DFT results

TlHBr [Immm]; AM05 (remark: doubtful); average electron effective mass 0.57 m0
cubic ZrMnZn4 [F-43m]; r²SCAN; magnetization M 0.21 μ_B/atom
orthorhombic NbWMo2 [Imm2]; r²SCAN; lattice parameter a 3.184 Å; unit-cell parameter b 4.504 Å; cell length c 9.043 Å; mass density 12.00 g/cm3; ⟨dNN⟩ 2.745 Å
hexagonal TiAgAl [P63/mmc]; MACE-MPA-0 (machine-learned potential); minimum optical phonon frequency ω_min at the Γ point (imaginary modes negative) 71.92 cm-1
monoclinic K4SiCN4 [C2/m]; mBEEF; V/N 20.7 Å³ per atom
orthorhombic MgLuAlO4 [Imma]; r²SCAN; average electron effective mass 0.40 m0
Ga3BP3Sb [P3m1]; TPSS (remark: doubtful: it includes the strain energy of another functional's geometry); formation enthalpy 0.00 eV atom⁻¹
gamma-gallium selenide [R3m], +1% uniaxial strain along [1-100]; HSE06+D3; V/N 25.2 Å³ per atom [experiment: unstrained GaSe (P63/mmc): volume 24.24 Å³/atom (diffraction)]
hexagonal ScRh3B2 [P6/mmm]; LDA; V/N 12.1 Å³ per atom
triclinic As4SeS [P-1]; rVV10 (remark: without LO-TO splitting); ω_max(Γ) 342 cm-1
rhombohedral KFePb2O6 [R3]; PBEsol (remark: not the ground state); compression modulus 79 GPa
monoclinic Mg3SSeTe [Cm]; MACE-MPA-0 (machine-learned potential); V/N 27.9 Å³ per atom
δ-tungsten mononitride, -1% biaxial strain in the (10-10) plane; PBEsol; V/N 9.9 Å³ per atom [experiment: unstrained WN (P-6m2): volume 10.23 Å³/atom (diffraction)]
Y2MnFe3Al4C2 [Fmmm]; r²SCAN; minimum optical phonon frequency ω_min at the Γ point (imaginary modes negative) 38.64 cm-1
rhombohedral CdHg2Zn2S5 [R3m]; SevenNet-0 (machine-learned potential); V/N 24.1 Å³ per atom
monoclinic Hf3TiRu2Pt2Sb4 [C2]; SevenNet-l3i5 (machine-learned potential); compression modulus 145 GPa
3R-tungsten disulfide [R3m], +0.5% uniaxial strain along [11-20]; r²SCAN+D3(BJ); minimum optical phonon frequency ω_min at the Γ point (imaginary modes negative) 298.7 cm-1; average lattice thermal conductivity at 300 K 128.1 W/mK; κ_lat ⊥ c at 300 K 190.4 W/mK; κph ∥ c at 300 K 3.490 W/mK; direction-averaged lattice contribution to the thermal conductivity at 300 K with every element isotopically pure 174.9 W/mK [experiment: unstrained WS2 (P63/mmc): thermal conductivity 53 W/(m K) (bilayer), thermal conductivity 124 W/(m K) (in the basal plane, 295 K), thermal conductivity 1.7 W/(m K) (along c, 295 K)]
tetragonal AgCuIn2Te4 [I-4], at 3 GPa; HSE06; minimum optical phonon frequency ω_min at the Γ point (imaginary modes negative) 35.08 cm-1
B2NP [P-4m2], +2% biaxial strain in the (001) plane, other dimensions held; WC; total energy per atom referenced to zero strain 11.44 meV/atom; mean in-plane stress σ∥ (positive = tensile) 10.19 GPa
Cr3N [P-6m2], on the lattice of Co3N; r²SCAN; minimum optical phonon frequency ω_min at the Γ point (imaginary modes negative) -121.1 cm-1
cubic Mo6IrPt [Pm-3]; PBEsol; V/N 15.1 Å³ per atom
V5Pt [Cmmm]; PBEsol; compression modulus 224 GPa
trigonal Ni9Ga2Ge [P-3m1]; LDA (remark: doubtful: it includes the strain energy of another functional's geometry); formation energy referenced to the Pm-3m phases of Ni3Ge and Ni3Ga 0.094 meV/atom
tetragonal Li2SrGeS4 [I-42m]; r²SCAN (remark: without LO-TO splitting); ω_max(Γ) 396 cm-1
trigonal HfZr2Se3Te3 [P3m1], at 4.5 GPa; LDA; density of electronic states g(E) within roughly 0.2 eV on either side of the Fermi level 0.283 states/eV per atom
rhombohedral BaTiF6 (barium hexafluorotitanate) [R-3m], +2.4% uniaxial strain along [11-20], other dimensions held; r²SCAN (remark: without LO-TO splitting); ω_max(Γ) 610 cm-1
monoclinic FrAgCu2Se2 [C2/m]; TM (remark: doubtful); average electron effective mass 0.45 m0
rhombohedral MgCdZn2Te4 [R3m]; r²SCAN (remark: without LO-TO splitting); ω_max(Γ) 276 cm-1
monoclinic ZrSc3Ag4Ga4 [C2/m]; r²SCAN; formation enthalpy -0.43 eV atom⁻¹
tetragonal Bi2S2Te [I4/mmm]; PBEsol; V/N 26.8 Å³ per atom
WNi2 [Immm], +1% biaxial strain in the (001) plane; PBEsol; minimum optical phonon frequency ω_min at the Γ point (imaginary modes negative) 137.5 cm-1
tetragonal CuCd2GaSe4 [I-4]; PBEsol; formation enthalpy -0.50 eV atom⁻¹